Task: estimate the DFT (PBEsol) result for ordered AlP$_{0.5}$As$_{0.5}$ [Cm].
Answer: computed smallest valence-to-conduction band gap at the same k-point 1.603 eV

Q: What does r2SCAN meta-GGA give for Zr$_2$NbCN$_2$ [I4mm]?
A: The electronic density of states near the Fermi level (within about 0.2 eV) is 0.296 states/eV per atom.

Q: What does DFT (PBEsol) give for Ag3Zn3Sn2 [Pm]?
A: The computed E$_g$ is 0.00 eV.

Task: estimate the r2SCAN meta-GGA result for Mg4Te3S [Cm].
Answer: formation energy -1.17 eV/atom

Q: What does PET-OMat-S (machine-learned potential) give for TiPdTe$_2$S$_2$ [P2/m]?
A: The formation energy is -0.54 eV/atom.

Experiment gives unstrained SiC (8-layer polytype, P63mc) a band gap of 2.8 eV (optical).
Q: What does HSE06@PBE give for 19H-carborundum (uniaxial strain ε = +3% along [0001])?
A: The computed E$_g$ is 2.79 eV.

Task: estimate the DFT (PBEsol) result for In5PAs3Sb [Cm].
Answer: computed E$_g$ 0.00 eV

Task: estimate the PBE+D3(BJ) result for InGaS2 [P-6m2] (+1.5% biaxial strain in the (0001) plane).
Answer: cell parameter a 3.789 angstrom, unit cell dimension c 15.68 angstrom, crystal density 4.236 g/cm³, mean nearest-neighbour (NN) spacing 2.459 angstrom, min. Ga–1NN distance 2.407 angstrom and maximum first-shell bond length around gallium 2.461 angstrom

Task: estimate the DFT (PBEsol) result for NiCu$_5$Al$_2$ [R$\bar{3}$m] (-3% (11$\bar{2}$0) biaxial strain, out-of-plane dimension fixed) (remark: doubtful).
Answer: strain energy 28.39 meV/atom

Q: What does DFT (PBE) give for M'-YTaO4 [P2/c]?
A: The electron band mass is 1.81 mₑ.

Task: estimate the MACE-MPA-0+D3(BJ) (machine-learned potential) result for AlCu$_2$InO$_4$ [P$\bar{3}$m1].
Answer: lowest q = 0 optical phonon frequency ν$_{opt}$ (minus sign if imaginary) 44.00 cm-1

Q: What does HSE06@PBE give for Ag3AsSe3 [R3c] (-3% biaxial strain in the (0001) plane, other dimensions held)?
A: The computed E$_g$ is 1.16 eV.

Q: What does PET-OMat-S (machine-learned potential) give for ZrTi$_3$Si$_2$Ge$_2$ [Pm]?
A: The average volume per atom is 16.3 Å3/atom.

Task: estimate the MACE-MPA-0 (machine-learned potential) result for ordered Sn$_{0.25}$Si$_{0.25}$Ge$_{0.5}$ [P$\bar{4}$m2].
Answer: elastic modulus C$_{44}$ 27.75 GPa, Voigt-Reuss-Hill Poisson ratio ν$_{VRH}$ 0.321, empirical Vickers hardness estimate 3.499 GPa, v$_L$ (polycrystal) 4.253 km/s, v$_t$ (polycrystal) 2.186 km/s and θ$_D$ from the mean sound velocity 249.2 K

Task: estimate the optB88-vdW result for β-bismuth(I) iodide (+0.5% (100) biaxial strain).
Answer: strain energy 0.223 meV/atom and mean in-plane normal stress in the tension-positive convention 0.162 GPa

When unstrained CdTe (F-43m) is measured, the Poisson's ratio is 0.4 and the Debye temperature is 158 K. When unstrained CdTe (zincblende, F-43m) is measured, the longitudinal speed of sound is 3.35 km/s and the transverse speed of sound is 1.7 km/s (300 K).
Q: What does DFT (PBEsol) give for CdTe (cadmium(II) telluride) [Fm$\bar{3}$m] (constrained to the SnTe lattice)?
A: The elastic modulus C$_{44}$ is 14.51 GPa, the Voigt-Reuss-Hill Poisson ratio ν$_{VRH}$ is 0.285, the v$_L$ (polycrystal) is 2.622 km/s, the v$_t$ (polycrystal) is 1.438 km/s and the θ$_D$ from the mean sound velocity is 151.8 K.

Q: What does SCAN give for Pt$_4$Pd [R$\bar{3}$m] (+1.6% (0001) biaxial strain)?
A: The electronic density of states near the Fermi level (within about 0.2 eV) is 1.709 states/eV per atom.

Q: What does DFT (PBEsol) give for MgCd2Se3 [Imm2]?
A: The directionally averaged hole effective mass (harmonic mean) is 0.293 mₑ.

Q: What does r2SCAN meta-GGA give for HfTiB4 [P6/mmm] (+1.2% uniaxial strain along [0001])?
A: The electronic density of states near the Fermi level (within about 0.2 eV) is 0.117 states/eV per atom, the strain energy is 1.637 meV/atom and the applied uniaxial stress (σ > 0 for tension) is 4.939 GPa.

Task: estimate the PET-OMAD-S (machine-learned potential) result for ordered CdS$_{0.2}$Se$_{0.8}$ [I$\bar{4}$m2].
Answer: formation energy -0.58 eV/atom

Task: estimate the DFT (PBE) result for Hf$_2$S (dihafnium sulfide) [P6$_3$/mmc] (-0.75% (11$\bar{2}$0) biaxial strain).
Answer: electronic density of states near the Fermi level (within about 0.2 eV) 0.383 states/eV per atom, strain energy 1.702 meV/atom and mean in-plane normal stress in the tension-positive convention -1.874 GPa

Q: What does r2SCAN meta-GGA give for HfTa$_2$C$_3$ [P2$_1$/m]?
A: The electronic density of states near the Fermi level (within about 0.4 eV) is 0.259 states/eV per atom and the relative energy E$_{rel}$ (reference: P2/m ordering) is -10.18 meV/atom.

Q: What does DFT (PBE) give for Li$_2$Ba$_2$Mg$_2$O$_5$ [P$\bar{3}$m1]?
A: The computed E$_g$ is 1.68 eV.

Q: What does EAM (force field) give for ordered W$_{0.75}$Mo$_{0.25}$ [R$\bar{3}$m] (-1% (0001) biaxial strain)?
A: The strain energy is 5.347 meV/atom and the mean in-plane normal stress in the tension-positive convention is -5.431 GPa.

Task: estimate the DFT (PBEsol) result for WCrGa8 [C2/m].
Answer: computed E$_g$ 0.00 eV

Task: estimate the PET-OMAD-S (machine-learned potential) result for ordered InTe$_{0.5}$S$_{0.5}$ [R$\bar{3}$m] (under 4 GPa).
Answer: average volume per atom 23.8 Å3/atom

Q: What does r2SCAN meta-GGA give for Sr$_2$TiRuO$_6$ [P4/mmm] (+2.4% (001) biaxial strain)?
A: The electronic density of states near the Fermi level (within about 0.2 eV) is 0.162 states/eV per atom.

When unstrained Mn2N (orthorhombic, Pbcn) is measured, the ordered moment is 1.6 μB (for Mn, 120 K).
Task: estimate the DFT (PBEsol) result for zeta-dimanganese nitride (uniaxial strain ε = +2.4% along [001]).
Answer: electronic density of states near the Fermi level (within about 0.4 eV) 0.770 states/eV per atom, degree of spin polarisation around E$_F$ 3.89 % and maximum local spin moment 2.110 Bohr magnetons

Q: What does DFT (PBEsol) give for LaPt$_3$B [P6/mmm] (+0.8% (0001) biaxial strain)?
A: The average volume per atom is 16.4 Å3/atom.

Task: estimate the PET-OMat-S (machine-learned potential) result for Mn3RhN [Pm-3m].
Answer: formation energy -0.30 eV/atom

Q: What does DFT (PBEsol) give for BaPbH$_6$ [R$\bar{3}$m]?
A: The crystal density is 5.526 g/cm³, the mean nearest-neighbour (NN) spacing is 2.044 angstrom, the cell parameter a is 7.240 angstrom, the unit cell dimension c is 6.961 angstrom and the average distance from the H site to its first coordination shell is 1.956 angstrom.

Q: What does SevenNet-0 (machine-learned potential) give for TiCrCo$_2$Sb$_2$ [R3m]?
A: The average volume per atom is 17.1 Å3/atom.